Task: estimate the GW (G₀W₀@PBE) result for rock-salt calcium sulphide (at 4 GPa).
Answer: computed energy gap 3.9 eV
In the lab, CaS (Fm-3m) at ambient pressure shows a band gap of 4.4 eV (indirect).

Q: What does DFT-r2SCAN give for hcp zinc?
A: The basal-plane ρ_e-ph at room temperature is 5.960 μΩ-cm, the e-ph resistivity at room temperature (I ∥ c) is 6.779 μΩ-cm, the electron-phonon coupling constant λ is 0.441 and the mean free path of electrons at room temperature is 16.90 nm.
As measured, Zn (P63/mmc) has a resistivity of 5.9 μΩ cm (hexagonal, single crystal, in the basal plane, 298 K), a resistivity of 5.7 μΩ cm (single crystal, along c, 301 K) and an electron–phonon coupling constant of 0.37.

Task: estimate the DFT-PBEsol result for rock-salt silver(I) bromide (No. 225).
Answer: Poisson's ratio (Voigt–Reuss–Hill average) 0.406, polycrystalline longitudinal elastic wave velocity v_l 3.119 km/s, aggregate shear-wave velocity V_S 1.238 km/s and θ_D from the mean sound velocity 147.2 K
In experiments on AgBr (Fm-3m), the Poisson's ratio is 0.401 (isotropic-solid value), the longitudinal speed of sound is 3.06 km/s (low temperature, LA phonon velocity near zone centre) and the Debye temperature is 140 K (calorimetric, Debye fit near T = 0.3 theta).

Task: estimate the DFT-PBEsol result for TiNbCu2 (Pmmm) (on the lattice of TiMoCu2).
Answer: mean nearest-neighbour distance 2.573 Å and mean distance d_avg of the 12 nearest atoms from the Nb site 2.675 Å

Task: estimate the PET-MAD-S 1.6 (machine-learned potential) result for LaAuGe (P63mc) (remark: doubtful).
Answer: cell volume per atom 24 Å³/atom
As measured, it has a volume of 23.45 Å³/atom (diffraction).

Task: estimate the DFT-PBEsol result for ZrSiC2 (R3m) (at 20 GPa).
Answer: frequency of the lowest Γ-point optical mode (negative values denote imaginary frequencies) 97.18 cm⁻¹

Task: estimate the DFT (LDA) result for NiAgIr2 (No. 123) (on the lattice of NiAgCu2).
Answer: computed energy gap 0.0 eV

Task: estimate the DFT-PBEsol result for cubic boron nitride (remark: without LO-TO splitting).
Answer: ω_max(Γ) 1048 cm⁻¹
In the lab, it shows a highest zone-centre phonon of 1055 cm⁻¹ (zinc blende, UV Raman).

Q: What does DFT-PBEsol give for TaNbSi (P3m1)?
A: The frequency of the lowest Γ-point optical mode (negative values denote imaginary frequencies) is 138.2 cm⁻¹, the basal-plane ρ_e-ph at room temperature is 20.21 μΩ-cm, the e-ph resistivity at room temperature (I ∥ c) is 30.09 μΩ-cm, the electron-phonon coupling constant λ is 0.579 and the mean free path of electrons at room temperature is 6.095 nm.

Q: What does PBE0 give for 3C-silicon carbide (No. 216) (-2.4% uniaxial strain along [110])?
A: The computed energy gap is 2.9 eV.
In experiments on unstrained SiC (3C, F-43m), the band gap is 2.2 eV (298 K).

Q: What does DFT (LDA) give for stannic oxide (No. 164) (remark: doubtful)?
A: The reciprocal of the direction-averaged inverse hole effective mass is 2.982 m_0.

Task: estimate the PBE0@PBE result for rock-salt SrS (Fm-3m) (+3.6% biaxial strain in the (001) plane, other dimensions held).
Answer: computed energy gap 4.3 eV
In experiments on unstrained SrS (Fm-3m), the band gap is 4.1 eV.